Calculated properties

DFT-PBE run on GdO2H (R-3m) finished: volume = 12.9 Å³ per atom
r2SCAN+U run on GaV₂O₅ (Cc) finished: formation energy = -2.38 eV per atom
DFT-r2SCAN run on Pa2Rh6B (Fm-3m) finished: density = 13.11 g/cm³, energy above competing phases = -117 meV/atom, cohesive energy = 6.71 eV/atom, states at Fermi level = 0.46 per eV per atom
DFT-HSE06 run on Sr2LuTaO6 (I4/m) finished: calculated least direct gap = 5.48 eV
r2SCAN+rVV10 run on Cs₃Sn₃Bi (R3m) finished: density = 4.71 g/cm³, energy above competing phases = 59 meV/atom, cohesive energy = 2.56 eV/atom
DFT-r2SCAN run on Th₂Mn₃Ge₂C₂ (I4/mmm) finished: formation energy = -0.44 eV per atom
DFT-r2SCAN run on Na2Cu4S3 (C2/m) finished: density = 4.48 g/cm³, energy above competing phases = 16 meV/atom, cohesive energy = 3.58 eV/atom; vs measured: density 4.45 g/cm³ (Ag4K2S3 type, single crystal, directly measured density)
r2SCAN+U+rVV10 run on NaY₆CoI₁₂ (R-3) finished: volume = 36.3 Å³ per atom
r2SCAN+U run on CoVO(PO₄) (C2/c) finished: density = 4.15 g/cm³, energy above competing phases = 1 meV/atom
DFT-r2SCAN run on MgAu₄Sn₅ (Pmc2₁) finished: density = 9.94 g/cm³, energy above competing phases = 25 meV/atom, cohesive energy = 3.37 eV/atom, states at Fermi level = 0.37 per eV per atom
r2SCAN+rVV10 run on Nb₂CCl₂ (P-3m1) finished: volume = 17.0 Å³ per atom
DFT-r2SCAN run on CsAlTi₂O₆ (Immm) finished: volume = 14.2 Å³ per atom
r2SCAN+U run on CaNiSi2O6 (C2/c) finished: spin polarisation of a current along its best direction = 0.0 %, largest altermagnetic splitting = 0.00 eV, mean altermagnetic splitting = 0.000 eV
DFT-r2SCAN run on Zr₃TiO₈ (I-42m) finished: formation energy = -3.62 eV per atom
DFT-r2SCAN run on TmPdZn (Pnma) (remark: 4f moments left out) finished: magnetic moment = 0.00 μB per atom
DFT-r2SCAN run on K2FeO3 (P21/c) finished: density = 3.31 g/cm³, energy above competing phases = 23 meV/atom, cohesive energy = 4.14 eV/atom
r2SCAN+U run on α-NaMnO2 (C2/m), element: Na finished: energy above rivals once emptied of Na = 52 meV per atom
DFT-r2SCAN run on NaAgLuF₅ (Pm) finished: formation energy = -3.19 eV per atom
DFT-r2SCAN run on KTaV₂O₈ (P-3m1), nonmagnetic calculation finished: formation energy = -2.72 eV per atom
DFT-r2SCAN run on CoWN2 (P63mc) finished: volume = 10.3 Å³ per atom
DFT-r2SCAN run on CeMn₂Ge₂N (P4/mmm) finished: largest atomic moment = 3.06 μB, magnetisation = 0.94 T, size of the spin polarisation at Fermi level = 2 %, lead of parallel spins over the best other order = 12 meV per magnetic atom
r2SCAN+rVV10 run on cochromite (CoCr₂O₄) finished: largest atomic moment = 2.41 μB, magnetisation = 0.49 T, lead of parallel spins over the best other order = -86 meV per magnetic atom; vs measured: saturation moment per atom 0.01143 μB (normal cubic spinel, single crystal, magnetometry)
DFT-r2SCAN run on V₂FePt₃ (Cmmm) finished: volume = 14.2 Å³ per atom
DFT-r2SCAN run on Rb₂NaGdCl₆ (P2₁/c), anion: Cl, start: crystal finished: energy of hydrolysis to HCl = 0.20 eV per H₂O